[r2SCAN] cubic BaGe2S5 in Fd-3m, no. 227: ΔE_f = -1.00 eV per atom
[r²SCAN+U] monoclinic CrF6Mn2 in C2/m, no. 12: ΔE_f = -2.81 eV per atom
[PBE] tetragonal AlMnSi in P4/nmm, no. 129: density = 4.34 g cm⁻³, E_hull (compound itself excluded from the hull) = 88 meV atom⁻¹, E_coh = 4.27 eV per atom, electronic density of states at the Fermi level N(E_F) = 0.50 per eV per atom
[r²SCAN+U] MnP4O11 in P-1: average volume per atom = 13.1 Å3/atom [measured: volume = 12.91 Å³/atom (diffraction)]
[r2SCAN] ReCo2Be20 in Fd-3m: magnetization M = 0.00 μB/atom
[r2SCAN] CeAl2Si2 in P-3m1: magnetization M = 0.23 μB/atom
[derived from the RPA on formation and cohesion (on PBEsol's orbitals)] orthorhombic CeLa2O5 in Pbam, no. 55: ΔE_f per O atom (RPA) = -5.70 eV
[PBE] tetragonal B2Be3Si in I-42d, no. 122: average volume per atom = 8.6 Å3/atom
[r2SCAN] Sr8YNi in P-3m1: ΔE_f = -0.06 eV per atom
[r2SCAN] monoclinic BaFeIOS in C2/m, no. 12: magnetization M = 0.00 μB/atom
[r²SCAN+rVV10] tetragonal Ag2Hg2O4Pb in P4/nbm, no. 125: average volume per atom = 16.9 Å3/atom
[r2SCAN] hexagonal CsMo3Se3 in P63/m, no. 176: average volume per atom = 26.4 Å3/atom
[r²SCAN+rVV10] Na2ZnSn2S6 in C2: density = 3.24 g cm⁻³, E_hull (compound itself excluded from the hull) = 164 meV atom⁻¹, E_coh = 3.40 eV per atom [measured: Na2ZnSn2S6 (orthorhombic, Fdd2): density = 3.231 g/cm³ (from X-ray cell)]
[PBE] orthorhombic Cs3NbTe4 in Cmc21, no. 36: average volume per atom = 50.7 Å3/atom
[vdW-DF3-opt2] orthorhombic Cl2FOTc in Immm, no. 71: ΔE_f = -1.31 eV per atom
[r²SCAN+rVV10] monoclinic FePSe in P21/c, no. 14: density = 6.37 g cm⁻³, E_hull (compound itself excluded from the hull) = -21 meV atom⁻¹, E_coh = 4.15 eV per atom [measured: density = 6.2 g/cm³ (arsenopyrite type, 298 K, X-ray density)]